DFT results

Boltzmann equation in the hybrid HSE06 run on Tm₂Te₃ (thulium sesquitelluride) (Fddd) finished: proportion of lattice thermal conductivity due to interband phonon tunnelling at 300 K (Boltzmann transport, HSE06) = 7.05 %, max-to-min anisotropy ratio of the phonon thermal conductivity at 300 K from HSE06 BTE calculations = 1.13, smallest principal value of the lattice thermal conductivity tensor at 300 K (HSE06) = 2.04 W/(m K), average phonon broadening relative to mode frequency at 300 K from the BTE with the HSE06 hybrid functional = 1.25 %, orientationally averaged κph at T = 300 K from the BTE with HSE06 force constants = 2.15 W/(m K)
r2SCAN run on Pt-Zn compound PtZn₃ (I4/mmm) finished: fraction of the positive contribution to thermal expansion canceled by modes with negative Grüneisen parameters at 300 K (r2SCAN) = 0.00 %, direction-averaged CLTE at 300 K (full QHA with r2SCAN) = 17.1 10⁻⁶/K, r2SCAN mismatch in average coefficient of linear thermal expansion at 300 K against a target of 21 × 10⁻⁶/K = 5.6 10⁻⁶/K
HSE06 run on Cd₂Si₂AsP₃ (C2) finished: calculated band gap = 1.88 eV
PBEsol run on Al5Si (P4/mmm) finished: logarithmic average phonon frequency ω_log = 17.8 meV, intrinsic London penetration depth = 22 nm, intrinsic coherence length ξ0 = 188 nm, superconducting gap variation over the Fermi surface = 150 %, electron–phonon coupling constant times mean square phonon energy = 402 meV²
r2SCAN run on hexagonal perovskite RbMgH3 (P63/mmc) finished: calculated Kane energy EP of the lowest direct interband transition = 0.00 eV
r2SCAN run on V-Re-Be compound VReBe₄ (F4̄3m) finished: ρ = 7.91 g/cm³, energy relative to the most stable decomposition products = -90 meV per atom, cohesive energy = 5.00 eV/atom, total density of states (TDOS) at EF = 0.11 per eV per atom
r2SCAN run on chalcopyrite silver aluminum diselenide(211) slab (I4̄2d) finished: surface energy = 0.52 J m⁻²
HSE06 run on magnesium niobium nitride Mg₂NbN₃ (P2₁/c) finished: calculated minimum vertical gap between the valence and conduction bands = 2.38 eV
r2SCAN+rVV10 run on barium indium germanide BaIn₂Ge₂ (P3̄m1), (202̄1) facet finished: surface energy = 0.69 J m⁻²
HSE06+D3 run on Sb2SeS2 (Cm), no spin finished: calculated minimum vertical gap between the valence and conduction bands = 0.90 eV, ρ = 5.31 g/cm³ [observed: Sb2SeS2 (alloy, Pnma): band gap 1.42 eV (film, optical transmission)]
r2SCAN+U run on Ba₂Cu(PO₄)₂ (C2/m) finished: V/N = 16.0 Å³/atom
the Boltzmann equation for a metal (r2SCAN, scaled by Ziman's formula, with PBEsol's spin-orbit correction) run on Hf₄BN₃ (R3̄m), spin-orbit: if heavy finished: phonon-limited resistivity at 77 K from the Ziman formula (r2SCAN, including any spin-orbit correction) = 4.05 μΩ·cm
r2SCAN run on palladium zinc antimonide Pd₉ZnSb₂ (P4/mmm), (112) facet finished: surface energy = 1.31 J m⁻²
r2SCAN run on Cu-Ag compound CuAg (P4/mmm) finished: ρ = 9.88 g/cm³, energy relative to the most stable decomposition products = 123 meV per atom, cohesive energy = 3.26 eV/atom, total density of states (TDOS) at EF = 0.27 per eV per atom [observed: CuAg (amorphous): density 9.75 g/cm³ (metallic glass)]
r2SCAN run on Ag₂CuSbTe₄(110) slab (I4̄2m) finished: surface energy = 0.25 J m⁻²
HSE06 run on scandium vanadium oxide ScV₂O₆ (Cm), temperature: 300 finished: four-phonon scattering fraction for heat-carrying phonons at 300 K (BTE, HSE06) = 16.3 %, MFP below which phonons contribute 50% of κ_lat at 300 K (HSE06, BTE) = 5.4 nm
HSE06 run on MgSnAsP (Cc) finished: calculated minimum vertical gap between the valence and conduction bands = 1.69 eV
r2SCAN run on Ti4SiC2 (Cmcm), wavelength: 633, thickness: 10 finished: red-green coordinate a* minus yellow-blue coordinate b* = -1.4
PBEsol run on Zr-In compound Zr₅In₄ (P6₃/mcm) finished: calculated band gap = 0.00 eV
r2SCANh run on InAsTe3 (P21/m) finished: V/N = 31.1 Å³/atom
r2SCAN run on Ca₃SiO₅ (C3S) (P6₃mc), (101̄0) facet finished: surface energy = 1.28 J m⁻²
HSE06 run on Tm5Pt2Te2 (Cmce) finished: E_f = -1.35 eV/atom
r2SCAN run on copper gallium telluride Cu₂GaTe₃ (Cc) (remark: metallic, and in good metals electrons carry most of the heat) finished: Debye-averaged speed of sound = 2.02 km/s, max. P-wave velocity VP over all directions = 3.99 km/s, lowest elastic wave velocity along any direction = 1.39 km/s, characteristic acoustic impedance of the polycrystalline material = 22.5 MRayl, amorphous limit of the lattice thermal conductivity at 300 K from the Cahill model = 0.44 W/(m K)
r2SCAN+rVV10 run on hafnium gallium carbide Hf₂GaC (P6₃/mmc) finished: ρ = 11.33 g/cm³, energy relative to the most stable decomposition products = 23 meV per atom, cohesive energy = 6.89 eV/atom, total density of states (TDOS) at EF = 0.25 per eV per atom
r2SCAN run on sodium platinum antimonide Na₂Pt₄Sb₃ (Cmce), (111) facet finished: work function φ = 3.57 eV
r2SCAN+DMFT at 600 K with a fixed double counting, paramagnetic, with an assumed rate for phonons run on Mn2CoAl (F-43m) finished: dc resistivity ρ at T = 600 K (DMFT) = 489 μΩ·cm
r2SCAN with the gap of HSE06, with independent particles run on ilmenite-type MgSnO3 (R-3) finished: k (film, λ = 248 nm) = 0.12, film n at 248 nm = 2.15
r2SCAN run on antiperovskite Mn3PtN (Pm-3m) finished: net spin moment = 0.00 μB per atom
r2SCAN+U run on strontium iron uranium oxide Sr₂FeUO₆ (P2₁/c) finished: bulk modulus K = 119 GPa
Boltzmann equation in the hybrid HSE06 run on calcium vanadium oxide Ca₅VO₆ (C2/m) (remark: without scattering by spins) finished: max-to-min anisotropy ratio of the phonon thermal conductivity at 300 K from HSE06 BTE calculations = 1.16, LTC in the most thermally resistive direction at 300 K from the phonon Boltzmann equation at the HSE06 level = 14.87 W/(m K), average lattice thermal conductivity at 300 K (HSE06) = 15.9 W/(m K)
r2SCAN run on potassium gallium antimonide KGaSb₄ (Pnma) finished: E_f = -0.32 eV/atom
Boltzmann equation in r2SCAN+rVV10 run on zinc-blende boron monoarsenide, temperature: 150 finished: average lattice thermal conductivity at 150 K from the Boltzmann transport equation with r2SCAN = 3418.13 W/(m K), lattice thermal conductivity along the least conductive direction at 150 K (BTE, r2SCAN) = 3418.13 W/(m K), anisotropy factor κ_lat(max)/κ_lat(min) at T = 150 K from the BTE with the r2SCAN meta-GGA = 1.00, average frequency-normalised phonon linewidth at 150 K (Boltzmann transport, r2SCAN) = 0.01 %, wave-like tunneling fraction of the lattice thermal conductivity at 150 K from the Boltzmann transport equation with r2SCAN = 0.05 %